Calculated properties

[SevenNet-0 (machine-learned potential)] MgZn5SiO8 (Immm, #71) (remark: without LO-TO splitting): top zone-centre optical mode = 599 1/cm
[PBEsol] Ba2AuNiSb2 (P-6m2, #187): DOS near E_F (about ±0.2 eV) = 0.654 states/eV per atom, G_VRH = 25.70 GPa, aggregate Young's modulus Y (VRH) = 66.70 GPa, elastic stiffness constant C11 = 106.4 GPa, elastic stiffness constant C12 = 59.99 GPa, elastic stiffness constant C13 = 29.11 GPa
[evGW0@r²SCAN] dolomite CaMgC2O6, +0.8% [11-20] uniaxial strain: theoretical electronic band gap = 9.2 eV
[r²SCAN] Fe3GeO4 (I-42m, #121), P = 3 GPa (remark: not the ground state): a = 4.580 Å, unit-cell edge length c = 9.547 Å, volumetric mass density = 5.045 g cm⁻³, mean NN distance = 1.981 Å, minimum distance from O to its nearest neighbors = 1.941 Å, distance from oxygen to the furthest atom in its first coordination sphere = 2.238 Å
[LDA] Pt4Ag3 (R3, #146): theoretical electronic band gap = 0.0 eV
[optB88-vdW] Co2FeSi (P42/mmc, #131): DOS near E_F (about ±0.4 eV) = 0.819 states/eV per atom, spin polarisation of the electronic states near the Fermi level = -47.34 %, largest atomic spin magnetic moment = 2.674 Bohr magnetons [expt.: Co2FeSi (L2_1 full Heusler, Fm-3m): ordered moment 2.6 μB (for Fe, 300 K, XMCD at L2)]
[PBEsol] ScAgO2 (P3m1, #156) (remark: without LO-TO splitting): top zone-centre optical mode = 580 1/cm
[HSE06] RaAgSF (P4/nmm), +1.5% uniaxial strain along [001]: avg. transverse strain ε_T = -0.482 %
[PBEsol] Ti3Re8Al (P3m1), +3% biaxial strain in the (0001) plane, other dimensions held (remark: doubtful: the average over energy may be far from the value at the Fermi level itself, and can even change the other way): DOS near E_F (about ±0.4 eV) = 0.868 states/eV per atom
[MACE-MPA-0 (machine-learned potential)] TaPt2Al5 (I4/mmm, #139): elastic stiffness constant C44 = 67.12 GPa, Poisson's ratio from the Hill-averaged bulk and shear moduli = 0.309, longitudinal wave velocity of the polycrystalline aggregate = 4.911 km s⁻¹, aggregate shear-wave velocity V_S = 2.581 km s⁻¹, Θ_D (elastic) = 345.8 K
[AM05] L12 ZrPt3 (Pm-3m, #221): theoretical electronic band gap = 0.0 eV
[r²SCAN] PtIrGeSi (Pm, #6): mean atomic volume = 15 Å^3/atom
[LDA] MgZrCoIn (F-43m, #216), lattice fixed to that of MgZrIrIn: hole effective mass m_h* harmonically averaged over directions = 1.115 mₑ, G_VRH = 36.60 GPa, aggregate Young's modulus Y (VRH) = 97.20 GPa, elastic stiffness constant C44 = 46.90 GPa, Poisson's ratio from the Hill-averaged bulk and shear moduli = 0.328
[LDA] ordered In0.5Al1.5NAs (Cm, #8), P = 1.5 GPa: DOS near E_F (about ±0.2 eV) = 0.060 states/eV per atom
[LDA] NbCu2CoAl2 (Pmma, #51), +1% [010] uniaxial strain: DOS near E_F (about ±0.4 eV) = 0.556 states/eV per atom, ΔE vs. the undeformed cell = 0.289 meV/atom, axial stress under uniaxial loading (tensile positive) = 0.773 GPa
[PBEsol] Ge3SeTe2 (Pmmn, #59), (100) plane strained biaxially by +1%: ΔE vs. the undeformed cell = 1.370 meV/atom, half-trace of the in-plane stress tensor (compression negative) = 1.022 GPa